Computed values

TASK gives orthorhombic ordered ZnSe₀.₂₅Te₀.₇₅ (space group Amm2, No. 38) a hole effective mass mh* harmonically averaged over directions of 0.292 m0.
PET-OMAD-S+D3(BJ) (machine-learned potential) predicts that HfSn2S3Se3 (space group P3m1) has a bulk elastic modulus of 45 GPa.
HISS+SOC predicts that Al5P3Sb2 (space group R3m) has a calculated bandgap of 0.7 eV.
HSE06 gives tetragonal K₂RbNaOI₂ (space group I4mm, No. 107) an electron band mass of 0.36 m0.
GGA-PBEsol gives tetragonal ZrCo₂Ge₂ (space group I4/mmm, No. 139) (biaxial ε∥ = +0.8%, (110) plane) a lowest q = 0 optical phonon frequency ν_opt (minus sign if imaginary) of 138.9 cm-1.
GGA-PBEsol gives trigonal PtCoHf₂Ge₂ (space group P3m1, No. 156) a ρ(300 K) of 67 uOhm cm.
OFR2 predicts that rhombohedral HfBaSb₂ (space group R3̄m, No. 166) (in the BaHfAs₂ lattice) has a near-Fermi-level density of states (DOS, window half-width ≈ 0.2 eV) of 0.207 states/eV per atom and a mean carrier speed at the Fermi energy of 6.820 10⁵ m/s.
r²SCAN predicts that monoclinic CdN₆ (space group C2, No. 5) (at p = 10 GPa) has a lowest q = 0 optical phonon frequency ν_opt (minus sign if imaginary) of 47.19 cm-1, an orientationally averaged electronic relative permittivity εr,∞ of 4.265 and a long-wavelength index of refraction (isotropic average) of 2.065.
HSE06 predicts that CaCu5 (space group F-43m) has a near-Fermi-level density of states (DOS, window half-width ≈ 0.2 eV) of 0.405 states/eV per atom.
PET-OMat-S (machine-learned potential) gives orthorhombic SnCu₂SeTe₂ (space group Cmc2₁, No. 36) a bulk elastic modulus of 48 GPa.
HSE06 gives tetragonal Ti₂ZrN₃ (space group P4/mmm, No. 123) (remark: doubtful: it includes the strain energy of another functional's geometry) a ΔHf of -1.8 eV/atom.
Stillinger-Weber (force field) predicts that rhombohedral Cd₅SSeTe₃ (space group R3m, No. 160) (remark: without LO-TO splitting) has a maximum zone-center phonon frequency (no LO-TO splitting) of 338 cm-1.
r²SCAN gives CaAg3B (space group P-6m2) a near-Fermi-level density of states (DOS, window half-width ≈ 0.2 eV) of 0.373 states/eV per atom, a ħω_p (directional average) of 5.389 eV, a Drude ħω_p (ab-plane component) of 4.140 eV, a ħω_p,c of 7.269 eV, a ρ0λ averaged over transport directions of 13.89 10⁻¹⁶ Ω m² and a basal-plane ρλ of 21.52 10⁻¹⁶ Ω m².
LDA gives ZnTlAlSeTe3 (space group P1) a volume of 29 Å³/atom.
DD-RSH-CAM+SOC predicts that monoclinic Zn₂PCl₂ (space group C2/m, No. 12) has a calculated lowest direct bandgap of 4.220 eV.
HSE06 predicts that orthorhombic ordered AlAs₀.₂₅P₀.₇₅ (space group Pmm2, No. 25) has a ΔHf of -0.7 eV/atom.
MACE-MPA-0 (machine-learned potential) predicts that W5Cu (space group P4/mmm) has a ΔHf of 0.2 eV/atom.
r²SCAN gives rhombohedral ZnMgKBO₃Cl₂ (space group R3, No. 146) a calculated bandgap of 4.8 eV.
HSE06+D3(BJ) predicts that 1T-VSe₂ (space group P3̄m1, No. 164) (uniaxial [0001] strain of -1%) has a lowest q = 0 optical phonon frequency ν_opt (minus sign if imaginary) of 155.3 cm-1.
GGA-PBEsol predicts that ScGaAl (space group P-6m2) has a Debye temperature derived from elastic moduli of 489.5 K.
r2SCAN+D3(BJ) gives monoclinic Sb₃AsS₂Se₄ (space group Cm, No. 8) an electron band mass of 0.63 m0.
rVV10 gives trigonal SnZr₂S₅Se (space group P3m1, No. 156) an electron band mass of 0.55 m0.
revTPSS gives Ti2TaNb3 (space group Cmmm) (on the lattice of Ti2TaMo3) a near-Fermi-level density of states (DOS, window half-width ≈ 0.2 eV) of 1.643 states/eV per atom.
GGA-PBEsol predicts that orthorhombic InLaOTe₂ (space group Aem2, No. 39) (remark: doubtful: the gap is so narrow that the bands may be inverted) has a hole effective mass mh* harmonically averaged over directions of 0.338 m0.
MACE-MPA-0 (machine-learned potential) gives tetragonal FeTi₅ (space group P4/mmm, No. 123) a Hill shear modulus of 45.76 GPa, a Hill-averaged Young's modulus of 124.0 GPa, an elastic stiffness constant C11 of 217.0 GPa, an elastic stiffness constant C12 of 91.25 GPa, an elastic stiffness constant C13 of 120.0 GPa and an elastic stiffness constant C33 of 182.2 GPa.
PET-OMAD-S (machine-learned potential) predicts that LiBeAs (space group P63mc) has a bulk elastic modulus of 67 GPa.
GGA-PBEsol predicts that RbSrBi (space group P4/nmm) has a calculated bandgap of 0.7 eV.
r²SCAN predicts that monoclinic Sc₂Ag₂S₃Se (space group C2, No. 5) (biaxial ε∥ = +2%, (001) plane) has a unit-cell parameter a of 13.33 Å, a length of lattice vector b of 5.979 Å, a lattice parameter c of 5.647 Å, a mass density of 3.964 g/cm^3, an average nearest-neighbor distance ⟨dNN⟩ of 2.495 Å and a shortest Se–neighbor distance in the first coordination shell of 2.573 Å.
PET-MAD-S 1.6+D3(BJ) (machine-learned potential) predicts that zinc blende InN (uniaxial [111] strain of +1.2%) has a volume of 16 Å³/atom. In experiments on unstrained InN (P63mc), the volume is 15.39 Å³/atom (diffraction).
GGA-PBEsol gives tetragonal BaO2 (space group I4/mmm) (-3% uniaxial strain along [100]) an energy difference ΔE with respect to the unstrained lattice of 4.835 meV atom⁻¹ and a stress along the uniaxial loading direction (positive for tension) of -3.035 GPa.
r2SCAN+D3(BJ) predicts that orthorhombic SnSrO₃ (space group Imma, No. 74) (remark: without LO-TO splitting) has a maximum zone-center phonon frequency (no LO-TO splitting) of 775 cm-1.
GGA-PBEsol gives BaP (space group P-62m) (on the lattice of CaP) a near-Fermi-level density of states (DOS, window half-width ≈ 0.4 eV) of 0.423 states/eV per atom.